{"compound": "CoFe2Pd", "space_group": "P4/mmm", "method": "DFT (PBE)", "density of states within about 0.2 eV of the Fermi level [states/eV per atom]": 0.670, "mean Fermi velocity [10⁵ m/s]": 3.405, "spin polarisation near the Fermi level [%]": -57.36, "largest spin moment on one atom [μB]": 2.938, "shear modulus (Hill average) [GPa]": 71.50, "Young's modulus (Hill average) [GPa]": 188.0}
{"compound": "CSSc2(11-20)", "space_group": "P3m1", "system": "5.6 Å thick", "method": "DFT (PBE)", "calculated band gap [eV]": 1.03}
{"compound": "SrMg2", "space_group": "P63/mmc", "system": "neutral O interstitial, 36-atom cell, Mg-rich", "method": "MACE-MPA-0 (machine-learned potential)", "formation energy [eV]": -4.72}
{"compound": "AuCuSn2", "space_group": "P-6m2", "system": "neutral Cu-on-Sn antisite (next to 3 Au and 3 Cu), 32-atom cell, from the pure elements", "method": "DFT (PBE)", "remark": "doubtful", "formation energy [eV]": 1.13}
{"compound": "willemite-II N4Si3", "system": "substitutional antimony impurity at the silicon site, dopant: Sb, 16.7%", "method": "DFT (PBE)", "lattice constant a [Å]": 6.732, "mean distance from the doped site to its 4 nearest neighbours [Å]": 2.056, "change in volume per atom [%]": 11.64}
{"compound": "S3W", "space_group": "P4/ncc", "system": "sheet, 3 monolayers", "method": "DFT-LDA", "electron affinity [eV]": 4.91}
{"compound": "CsCl-type MgRh(110)", "space_group": "Pm-3m", "system": "13.1 Å thick", "method": "MACE-MPA-0 (machine-learned potential)", "surface energy [J/m²]": 1.47}
{"compound": "MoS2Se2Ti", "space_group": "P3m1", "system": "neutral sulfur-site vacancy (site 2 of 4), 36 atoms per supercell", "method": "DFT-LDA", "density of states within about 0.4 eV of the Fermi level [states/eV per atom]": 0.342}
{"compound": "Fe", "space_group": "I4/mmm", "system": "neutral iron vacancy, 32-atom supercell, referenced to the pure elements", "method": "DFT (PBE)", "formation energy [eV]": 2.06, "lab value": "Fe (Im-3m): vacancy formation energy 154 kJ/mol"}
{"compound": "BiSbYb", "space_group": "Amm2", "method": "DFT (PBE)", "density of states within about 0.4 eV of the Fermi level [states/eV per atom]": 1.327}
{"compound": "ordered In0.5Ga0.5Se", "space_group": "P6_3mc", "system": "neutral selenium-site vacancy (next to 3 In), 32 atoms per supercell", "method": "PBE+D3(BJ)", "mean outward shift of the defect site's first shell of neighbours [Å]": -0.269, "largest shift of a host atom [Å]": 0.279}
{"compound": "AsP3S12Zr2", "space_group": "Pm", "method": "HSE06@PBE", "calculated band gap [eV]": 2.35}
{"compound": "MnNaP", "space_group": "P4/nmm", "method": "DFT-LDA", "density of states within about 0.2 eV of the Fermi level [states/eV per atom]": 0.614, "spin polarisation near the Fermi level [%]": -24.94, "largest spin moment on one atom [μB]": 1.752, "lab value": "ordered moment 3.63 μB (powder, for Mn, 15 K, neutron diffraction)"}
{"compound": "Ga5InTe6", "space_group": "Cm", "system": "neutral gallium-site vacancy (site 5 of 5), 36 atoms per supercell", "method": "PBE+D3(BJ)", "mean outward shift of the defect site's first shell of neighbours [Å]": -0.285, "largest shift of a host atom [Å]": 0.752}
{"compound": "ordered In0.75Ga0.25Te0.5Se0.5(100)", "space_group": "C2", "system": "8.2 Å thick", "method": "DFT (PBEsol)", "surface energy [J/m²]": 0.16}
{"compound": "phenacite-type Ge3N4", "system": "neutral nitrogen-site vacancy (site 2 of 2), Ge-rich environment, 28 atoms per supercell", "method": "DFT (PBE)", "formation energy [eV]": 2.48}